DFT results

With GGA-PBEsol, we obtain for TiSi (Cmmm) (+1.5% biaxial strain in the (001) plane) a minimum optical phonon frequency ω_min at the Γ point (imaginary modes negative) of 145.1 cm-1. Calculations on ordered Sn0.125Ge0.875 (P3m1) with LDA yield an atomic volume of 24 Å³ per atom. Calculations on Ba2BiTaS6 (Fm-3m) (pressure: 8 GPa) with PET-OMat-S (machine-learned potential) yield an atomic volume of 24 Å³ per atom. Calculations on a 2D sheet of WS2 (strained +2% along both in-plane axes) with PET-OMat-S+D3(BJ) (machine-learned potential) yield a strain energy E_s of 11.80 meV atom⁻¹ and an average in-plane stress σ_2D (+ tensile, − compressive) of 3.184 N/m. With SevenNet-0 (machine-learned potential), we obtain for IrMn (P4/mmm) (remark: not the ground state) an atomic volume of 13 Å³ per atom. Experiment gives it a volume of 13.53 Å³/atom (diffraction). With GGA-PBE, we obtain for Ni2Cd6Zn5 (I-43m) a cell length a of 9.604 angstrom. Calculations on PtMn3O7 (P21/m) with PBE+U yield an enthalpy of formation of -1.4 eV per atom. With GGA-PBE, we obtain for Ag2CuSn (Pmm2) a cell length a of 4.718 angstrom, a lattice constant b of 5.987 angstrom, a c of 5.074 angstrom, a density of 9.222 g/cm^3, a mean nearest-neighbour (NN) spacing of 2.876 angstrom and a shortest Cu–neighbor distance in the first coordination shell of 2.883 angstrom.